r2SCAN+rVV10 gives BiBr3 in C2/m, no. 12 ((001) plane strained biaxially by +1%) an atomic volume of 35.8 Å³/atom. Measurements on unstrained BiBr3 (C2/m) find a volume of 36.37 Å³/atom (diffraction).